DFT results

Ag1 Au1 Mg2 O4 (Cmmm, No. 65) was studied in PBEsol, where its calculated VBM–CBM gap equals 0.00 eV.
Within r²SCAN+rVV10, Mg4 Pb1 Pd6 Sn1 (C2/m, No. 12) is found to have an E$_f$ of -0.63 eV per atom.
Within SevenNet-l3i5 (machine-learned potential), Ag1 Co4 Ga2 Ni1 (R-3m, No. 166) is found to have a minimum optical phonon frequency ω$_{min}$ at the Γ point (imaginary modes negative) of 67.67 cm^-1.
Within HSE06, Fe4 Ni2 Pd1 Pt1 (Cmmm, No. 65) (remark: doubtful: it includes the strain energy of another functional's geometry) is found to have an E$_f$ of -0.28 eV per atom.
Within HSE06, Ge1 Mn16 Pb1 (C2/m, No. 12) is found to have an average DOS within approximately ±0.4 eV of the Fermi level of 0.521 states/eV per atom.
C$_4$H$_5$N$_3$O$_2$ (P1, No. 1) was studied in vdW-DF-C09, where its calculated VBM–CBM gap equals 2.23 eV.
Al3 In1 N1 Sb3 (R3m, No. 160) was studied in SevenNet-l3i5 (machine-learned potential), where its bulk modulus K equals 52 GPa.
As measured, unstrained Mn1 Sn1 Te4 Tl2 (I-42m) has a volume of 31.72 Å³/atom (175 K, diffraction). Within MACE-MPA-0 (machine-learned potential), Mn1 Sn1 Te4 Tl2 (I-42m, No. 121) (+1% equibiaxial strain in (001)) is found to have a cell volume per atom of 34.9 Å³/atom.
Experiment gives P (black, Cmce) a hole mass of 0.26 m_e. Within HSE06+D3(BJ), phosphorus (P) (R-3m, No. 166) is found to have a hole effective mass m$_h$* harmonically averaged over directions of 1.525 m₀.
Within EAM (force field), Co1 Ni6 W1 (Fmmm, No. 69) is found to have a G$_{VRH}$ of 63.04 GPa, a Hill Young's modulus E$_H$ of 170.4 GPa, a Poisson's ratio ν$_H$ in the Hill approximation of 0.352, a longitudinal wave velocity of the polycrystalline aggregate of 5.048 km s⁻¹, a shear sound speed (polycrystalline) of 2.415 km s⁻¹ and a Debye temperature from elastic constants of 359.0 K.
Within WC, Hf1 Na1 Nb1 O6 Sr1 (F-43m, No. 216) is found to have a calculated VBM–CBM gap of 2.48 eV.
Within HSE06, P6 Sc8 Ti1 (R-3, No. 148) (at a pressure of 1.5 GPa) is found to have an average DOS within approximately ±0.4 eV of the Fermi level of 0.350 states/eV per atom.